Calculated properties

* TiTaVSi6 in P2: MACE-MPA-0 (machine-learned potential) G_VRH 138.2 GPa, Hill-averaged Young's modulus 336.2 GPa, Poisson's ratio (Voigt–Reuss–Hill average) 0.216, isotropic aggregate V_P 7.975 km/s, transverse sound velocity v_t of the polycrystalline aggregate 4.800 km/s, Debye characteristic temperature from elastic data 659.1 K
* ordered Sn0.2Si0.8C in I-4: PET-OMat-S (machine-learned potential) G_VRH 154.9 GPa, Hill-averaged Young's modulus 363.8 GPa, elastic stiffness coefficient c11 361.7 GPa, elastic stiffness coefficient c12 80.24 GPa, elastic stiffness coefficient c13 114.2 GPa, elastic stiffness coefficient c33 335.5 GPa
* In2AsSb in P-4m2: r²SCAN+D3(BJ) G_VRH 24.37 GPa, Hill-averaged Young's modulus 63.18 GPa, elastic stiffness coefficient c11 89.03 GPa, elastic stiffness coefficient c12 25.85 GPa, elastic stiffness coefficient c13 40.59 GPa, elastic stiffness coefficient c33 73.12 GPa
* ZnCdCo4O8 in F-43m: CHGNet 0.3.0 (machine-learned potential) G_VRH 27.22 GPa, Hill-averaged Young's modulus 75.94 GPa, elastic stiffness coefficient c11 148.7 GPa, elastic stiffness coefficient c12 106.8 GPa, elastic stiffness coefficient c44 32.39 GPa, Poisson's ratio (Voigt–Reuss–Hill average) 0.395
* RuNiSi4 in P4/mmm: SevenNet-0 (machine-learned potential) G_VRH 13.51 GPa, Hill-averaged Young's modulus 39.27 GPa, elastic stiffness coefficient c11 141.7 GPa, elastic stiffness coefficient c12 126.7 GPa, elastic stiffness coefficient c13 144.5 GPa, elastic stiffness coefficient c33 202.1 GPa
* LaLuO3 in P3m1: DFT (PBEsol) G_VRH 32.22 GPa, Hill-averaged Young's modulus 89.57 GPa, elastic stiffness coefficient c11 224.8 GPa, elastic stiffness coefficient c12 153.2 GPa, elastic stiffness coefficient c13 90.56 GPa
* Ag in Fm-3m: PET-MAD-S 1.6 (machine-learned potential) G_VRH 30.06 GPa, Hill-averaged Young's modulus 80.57 GPa, elastic stiffness coefficient c11 107.1 GPa, elastic stiffness coefficient c12 72.35 GPa, elastic stiffness coefficient c44 43.40 GPa; vs experiment: shear modulus = 28 GPa (fcc), Young's modulus = 75.8 GPa (fcc), C11 = 120 GPa (fcc, single crystal, 298 K), C12 = 89.7 GPa (fcc, single crystal, 298 K), C44 = 46.1 GPa (single crystal)
* MgAg in P3m1: EAM (force field) G_VRH 19.51 GPa, Hill-averaged Young's modulus 52.87 GPa, elastic stiffness coefficient c11 90.55 GPa, elastic stiffness coefficient c12 55.37 GPa, elastic stiffness coefficient c13 37.19 GPa, elastic stiffness coefficient c33 106.6 GPa
* wurtzite GaAs in P63mc: DFT (PBE) G_VRH 39.72 GPa, Hill-averaged Young's modulus 97.51 GPa, relative energy vs. the sphalerite-type polymorph 11.95 meV per atom, Poisson's ratio (Voigt–Reuss–Hill average) 0.228, hardness (Vickers, empirical estimate) 5.997 GPa; vs experiment: GaAs (F-43m): shear modulus = 46.6 GPa, Young's modulus = 117 GPa, Poisson's ratio = 0.24; GaAs (sphalerite, F-43m): Vickers hardness = 7.5 GPa (50 g load)
* TlGaTe2 in R-3m: PET-OMat-S (machine-learned potential) G_VRH 7.62 GPa, Hill-averaged Young's modulus 21.05 GPa, elastic stiffness coefficient c11 41.13 GPa, elastic stiffness coefficient c12 31.00 GPa, elastic stiffness coefficient c13 20.36 GPa, elastic stiffness coefficient c33 42.49 GPa
* ScCoPd in Imma: MACE-MPA-0 (machine-learned potential) G_VRH 44.05 GPa, Hill-averaged Young's modulus 117.2 GPa, Poisson's ratio (Voigt–Reuss–Hill average) 0.330, isotropic aggregate V_P 4.834 km/s, transverse sound velocity v_t of the polycrystalline aggregate 2.434 km/s, Debye characteristic temperature from elastic data 324.8 K
* KMgBO3 in P63/mmc: MACE-MPA-0 (machine-learned potential) G_VRH 38.76 GPa, Hill-averaged Young's modulus 102.1 GPa, Poisson's ratio (Voigt–Reuss–Hill average) 0.318
* Y3InN4 in R-3m: DFT (PBEsol) G_VRH 101.9 GPa, Hill-averaged Young's modulus 255.2 GPa, elastic stiffness coefficient c11 329.6 GPa, elastic stiffness coefficient c12 102.6 GPa, elastic stiffness coefficient c13 91.43 GPa
* TaSiC2 in R3m: PET-OMAD-S (machine-learned potential) G_VRH 88.61 GPa, Hill-averaged Young's modulus 232.4 GPa, elastic stiffness coefficient c11 361.1 GPa, elastic stiffness coefficient c12 112.4 GPa, elastic stiffness coefficient c13 128.6 GPa, elastic stiffness coefficient c33 387.3 GPa
* NbAu in P4/nmm: MACE-MPA-0 (machine-learned potential) G_VRH 35.17 GPa, Hill-averaged Young's modulus 97.35 GPa, elastic stiffness coefficient c11 190.1 GPa, elastic stiffness coefficient c12 138.6 GPa, elastic stiffness coefficient c13 126.7 GPa, elastic stiffness coefficient c33 137.9 GPa
* CaZn2O3 in P3m1: SevenNet-0 (machine-learned potential) G_VRH 21.65 GPa, Hill-averaged Young's modulus 60.68 GPa, elastic stiffness coefficient c11 139.5 GPa, elastic stiffness coefficient c12 84.11 GPa, elastic stiffness coefficient c13 78.94 GPa, elastic stiffness coefficient c33 160.2 GPa
* 4H-SiC in P63mc, started as P63mc: Vashishta (force field) G_VRH 130.8 GPa, Hill-averaged Young's modulus 330.2 GPa; vs experiment: Young's modulus = 440 GPa (4-layer polytype, ceramic, mixed 4H/6H, powder with 0.22 wt% O, 3.19 g/cm3); SiC (phase not stated): shear modulus = 179 GPa (ceramic, 293 K, sintered)
* trigonal Te in P3121: PBE+D3(BJ) (remark: doubtful) G_VRH 24.01 GPa, Hill-averaged Young's modulus 59.15 GPa, elastic stiffness coefficient c11 55.25 GPa, elastic stiffness coefficient c12 12.27 GPa, elastic stiffness coefficient c13 33.66 GPa, elastic stiffness coefficient c33 87.48 GPa; vs experiment: shear modulus = 16 GPa (trigonal), Young's modulus = 41.2 GPa (291 K), C11 = 32.7 GPa (trigonal, single crystal), C12 = 9 GPa (single crystal, 293 K, ultrasonic), C13 = 25 GPa (single crystal, 295 K, sound velocity), C33 = 71 GPa (single crystal)
* InGa2SbAs2 in P3m1: r2SCAN meta-GGA G_VRH 34.00 GPa, Hill-averaged Young's modulus 85.53 GPa, elastic stiffness coefficient c11 108.6 GPa, elastic stiffness coefficient c12 36.64 GPa, elastic stiffness coefficient c13 29.30 GPa, elastic stiffness coefficient c33 122.2 GPa
* cubic perovskite CsMnF3: r2SCAN meta-GGA (remark: not the ground state) G_VRH 34.35 GPa, Hill-averaged Young's modulus 88.82 GPa, elastic stiffness coefficient c11 114.2 GPa, elastic stiffness coefficient c12 50.12 GPa, elastic stiffness coefficient c44 36.00 GPa, largest local spin magnetic moment μ_spin 4.633 μ_B; vs experiment: ordered moment = 4.77 μB (for Mn, 10 K, neutron powder diffraction)
* Tl2Te5 in I4/m: DFT (PBE) G_VRH 8.85 GPa, Hill-averaged Young's modulus 21.27 GPa, elastic stiffness coefficient c11 25.65 GPa, elastic stiffness coefficient c12 -1.14 GPa, elastic stiffness coefficient c13 6.33 GPa
* ordered Sn0.1Ge0.2Si0.7 in R3m: PET-MAD-S 1.6 (machine-learned potential) G_VRH 45.25 GPa, Hill-averaged Young's modulus 113.4 GPa, elastic stiffness coefficient c11 141.9 GPa, elastic stiffness coefficient c12 46.50 GPa, elastic stiffness coefficient c13 38.14 GPa, elastic stiffness coefficient c33 159.3 GPa
* ZrMoS4 in Cm: GFN1-xTB (tight binding) (remark: doubtful: it relaxed to a cell whose proportions differ from the given one's by over 8%) G_VRH 18.97 GPa, Hill-averaged Young's modulus 50.56 GPa, Poisson's ratio (Voigt–Reuss–Hill average) 0.333
* Sr2GaVO6 in Fm-3m: CHGNet 0.3.0 (machine-learned potential) G_VRH 62.67 GPa, Hill-averaged Young's modulus 163.4 GPa, elastic stiffness coefficient c11 198.4 GPa, elastic stiffness coefficient c12 109.2 GPa, elastic stiffness coefficient c44 78.69 GPa, Poisson's ratio (Voigt–Reuss–Hill average) 0.304
* Ga5AlAs6 in R3: PET-OMat-S (machine-learned potential) G_VRH 38.35 GPa, Hill-averaged Young's modulus 94.79 GPa, elastic stiffness coefficient c11 115.2 GPa, elastic stiffness coefficient c12 39.56 GPa, elastic stiffness coefficient c13 23.59 GPa, elastic stiffness coefficient c33 134.6 GPa
* KBiHf2O6 in P4/mmm: MACE-MPA-0 (machine-learned potential) G_VRH 64.72 GPa, Hill-averaged Young's modulus 171.9 GPa, elastic stiffness coefficient c11 289.4 GPa, elastic stiffness coefficient c12 88.77 GPa, elastic stiffness coefficient c13 103.0 GPa, elastic stiffness coefficient c33 340.9 GPa
* TaP in I41md: DFT (PBEsol) G_VRH 121.1 GPa, Hill-averaged Young's modulus 306.9 GPa, elastic stiffness coefficient c11 371.7 GPa, elastic stiffness coefficient c12 182.5 GPa, elastic stiffness coefficient c13 145.9 GPa, elastic stiffness coefficient c33 305.7 GPa
* BaSiO3 in Amm2: rigid-ion Morse (force field) G_VRH 49.86 GPa, Hill-averaged Young's modulus 126.7 GPa, Poisson's ratio (Voigt–Reuss–Hill average) 0.270, isotropic aggregate V_P 5.464 km/s, transverse sound velocity v_t of the polycrystalline aggregate 3.066 km/s, Debye characteristic temperature from elastic data 428.1 K
* KTaO3 in Pm-3m: r2SCAN meta-GGA G_VRH 135.3 GPa, Hill-averaged Young's modulus 334.0 GPa, max. Γ phonon freq. (computed cell) 929.1 cm-1, Poisson's ratio (Voigt–Reuss–Hill average) 0.234, isotropic aggregate V_P 7.458 km/s, transverse sound velocity v_t of the polycrystalline aggregate 4.395 km/s; vs experiment: shear modulus = 124 GPa, Young's modulus = 316 GPa, Poisson's ratio = 0.27
* K2TaNbO6 in Fm-3m: r2SCAN meta-GGA G_VRH 128.9 GPa, Hill-averaged Young's modulus 319.0 GPa, energy relative to the Amm2 phase 1.83 meV per atom, Poisson's ratio (Voigt–Reuss–Hill average) 0.237, isotropic aggregate V_P 8.012 km/s
* HgZnSTe in P-4m2: DFT (PBE) G_VRH 14.29 GPa, Hill-averaged Young's modulus 38.88 GPa, elastic stiffness coefficient c11 76.66 GPa, elastic stiffness coefficient c12 23.70 GPa, elastic stiffness coefficient c13 38.73 GPa, elastic stiffness coefficient c33 62.77 GPa
* ordered GaTe0.5Se0.5 in P3m1: MACE-MPA-0+D3(BJ) (machine-learned potential) G_VRH 18.70 GPa, Hill-averaged Young's modulus 46.77 GPa, elastic stiffness coefficient c11 72.22 GPa, elastic stiffness coefficient c12 22.39 GPa, elastic stiffness coefficient c13 14.37 GPa, elastic stiffness coefficient c33 44.44 GPa